- Fe1 O6 Pb2 Zr1 (space group Fm-3m, #225): r²SCAN theoretical band gap 0.00 eV
- Ge1 Pb1 (space group F-43m, #216), -1.6% uniaxial deformation along [111]: PBEsol theoretical band gap 0.00 eV
- Ge1 Si1 (space group Imm2, #44), -0.75% biaxial strain parallel to (100): GLLB-SC theoretical band gap 0.79 eV; vs measured: Si0.5Ge0.5 (alloy, amorphous): optical gap = 1.43 eV (film, hydrogenated a-Si,Ge:H, about 50 at.% Ge, magnetron sputtered, Tauc plot)
- beta-tin nitride (space group P6_3/m, #176): optB88-vdW (remark: doubtful: the gap is so narrow that the bands may be crossed or inverted) theoretical band gap 0.12 eV; vs measured: Sn3N4 (γ, spinel, Fd-3m): band gap = 1.6 eV (direct, approximate)
- Al1 As1 Ga5 P5 (space group Cm, #8), at p = 0.5 GPa: HSE06@PBE theoretical band gap 1.21 eV
- Mo2SSe3 (space group P3m1): PBE0 theoretical band gap 1.84 eV
- Ca1 I2 O2 Zr1 (space group P4mm, #99), at p = 1 GPa: PBEsol theoretical band gap 0.98 eV
- Hf3 O10 Sr4 (space group I4/mmm, #139), in the Sr4Ti3O10 lattice: HSE03 theoretical band gap 5.28 eV
- GaS, sheet: PBE+D3(BJ) theoretical band gap 2.33 eV
- Mo1 N2 W1 (space group P-6m2, #187): BLYP theoretical band gap 0.00 eV
- NbWS2Te2 (space group P3m1), -1.5% uniaxial strain along [11-20]: rev-vdW-DF2 theoretical band gap 0.00 eV
- Co3Cu3Sn2 (space group Pmm2), +2.4% uniaxial strain along [100], other dimensions held: PBE theoretical band gap 0.00 eV
- Mo1 Se2 Te2 W1, two-dimensional structure: HSEsol theoretical band gap 1.68 eV
- Tl2Ba2CuO6 (space group Cmce), -2.4% biaxial strain in the (001) plane: PBE+D3 theoretical band gap 0.00 eV
- ZnO (space group P42/mnm), +1% biaxial strain in the (001) plane: PW91 theoretical band gap 0.93 eV; vs measured: unstrained ZnO (wurtzite, P63mc): band gap = 3.37 eV
- La2O2Te (space group I4/mmm): PBE theoretical band gap 2.04 eV
- Li3 S1 Te3 V1 (space group R3m, #160): PBEsol theoretical band gap 0.70 eV
- HfWO5 (space group Pmn21), +2% biaxial strain in the (100) plane: HSE06@PBE theoretical band gap 2.75 eV
- Fe3CoPt3Ni5 (space group Pmm2), -2.25% biaxial strain in the (001) plane: PBE theoretical band gap 0.00 eV
- aluminum niobate (AlNbO4) (space group Pmn2_1, #31): LAK theoretical band gap 3.16 eV
- Mo2 Se3 Te1 (space group P3m1, #156), -0.75% biaxial strain parallel to (0001): GW (G₀W₀@PBE) (remark: doubtful) theoretical band gap 0.77 eV; vs measured: Mo2 Se3 Te1 (alloy, P63/mmc): optical gap = 1.42 eV (1 layer, photoluminescence peak)
- Ge1 Mg1 O7 Si2 (space group C2, #5), in the MgSnSi2O7 lattice: PBE theoretical band gap 2.63 eV
- Bi1 Hf2 K1 O6 (space group Pmm2, #25), -1.5% uniaxial deformation along [010]: HSE06@PBE theoretical band gap 4.94 eV
- Mo1 Se1 Te1, two-dimensional structure, strained +2% along both in-plane axes: HSE06@PBE theoretical band gap 1.65 eV